DFT results

W2NiPt3 (No. 11) by r²SCAN -> average volume per atom 14.5 A^3/atom
ScAg12(310) (No. 204) by r²SCAN -> E_surf 0.58 J/m²
tetragonal CsAuI3 perovskite(103) (No. 139) by r2SCAN+rVV10 -> E_surf 0.27 J/m²
SrMgCdP2 (No. 11) by r²SCAN -> E_form -0.96 eV atom⁻¹
In3Al3SiS8 (No. 16) by r2SCAN+rVV10 -> E_form -0.93 eV atom⁻¹
ScAu2 (No. 139) by r²SCAN -> net magnetization 0.00 μB per atom
Ti2RuO6 (No. 136) by r2SCAN+U -> maximum magnetic moment on an individual atom 1.11 μ_B, μ_0M_s 0.00 T, energy by which FM order is favored over the best competing order -13 meV per magnetic atom
Sc3NiPt2(10-12) (No. 164), spin polarisation off by r²SCAN -> E_surf 1.34 J/m²
Ni3V2O8 (No. 166) by r2SCAN+U -> incompressibility 149 GPa; vs observed: Ni3V2O8 (orthorhombic kagome staircase): bulk modulus = 139 GPa (powder, 298 K, third-order Birch-Murnaghan fit, hydrostatic data to 7.6 GPa, high-pressure XRD)
CuMg30MnO32 (No. 123) by r2SCAN+U -> G-modulus 121 GPa, Young's modulus E 293 GPa
KTl3Cl4(110) (No. 229) by r2SCAN+rVV10 -> E_surf 0.30 J/m²
Mo6AsTe6Br(01-12) (No. 148) by PET-MAD -> non-dissociative H2 adsorption energy for structures optimised and evaluated with a machine-learning interatomic potential -0.40 eV
La5In3O (I4/mcm) by r²SCAN -> G-modulus 26 GPa, Young's modulus E 66 GPa
GdCu8Cd3AlSn3Se4S12 (No. 6) by r²SCAN (remark: the magnetic order is undecided) -> net magnetization 0.22 μB per atom
ThGe (Fm-3m) by GGA-PBEsol -> average volume per atom 27.2 A^3/atom; vs observed: volume = 27.63 Å³/atom (diffraction)
Zr2InCSb (P3m1) by r²SCAN -> net magnetization 0.00 μB per atom
Pb3Ge2O10 (C2/m) by r²SCAN -> average volume per atom 12.0 A^3/atom
SrPbO3 (R-3c) by r²SCAN -> mass density 7.68 g/cm^3, energy above the convex hull of competing phases 25 meV per atom, cohesive energy 4.54 eV atom⁻¹; vs observed: SrPbO3 (perovskite, Pnma): density = 7.828 g/cm³ (from unit-cell volume)
Ag3TaTe4 (No. 215) by SCAN -> net magnetization 0.00 μB per atom
Rb4Ag3Cl10 (No. 139) by r2SCAN+rVV10 -> average volume per atom 27.1 A^3/atom
La5Ni2Si3 (Pm) by r²SCAN -> E_form -0.66 eV atom⁻¹
Cu3O2(O2) (P-1), (011) surface by r2SCAN+U+rVV10 -> work function 6.14 eV
Zr4VMoC2N2 (No. 51) by r²SCAN -> net magnetization 0.00 μB per atom
ordered CoGa0.5Al0.5 (No. 225) by r2SCAN+rVV10 -> mass density 7.80 g/cm^3, energy above the convex hull of competing phases 2 meV per atom, cohesive energy 4.56 eV atom⁻¹, N(EF) 0.21 per eV per atom
CsNaSr6Nb16O32 (No. 6) by r²SCAN -> E_form -2.80 eV atom⁻¹
Ga2GeO5 (No. 174) by r²SCAN -> E_form -1.92 eV atom⁻¹
FeGa (No. 191) by r²SCAN -> net magnetization 0.00 μB per atom
HgZn3Se2S2 (No. 5) by HSE -> theoretical minimum direct band gap 1.97 eV, theoretical band gap including spin-orbit coupling 1.90 eV
Re5Ge3(101) (No. 140) by r²SCAN -> E_surf 0.98 J/m²
WTeS (No. 58) by r2SCAN+rVV10 -> G-modulus 34 GPa, Young's modulus E 83 GPa
HgHf2Zr2N3 (No. 194) by r²SCAN -> E_form -1.51 eV atom⁻¹
Ag2VO2(AsO4) (P-1) by r²SCAN -> E_form -1.42 eV atom⁻¹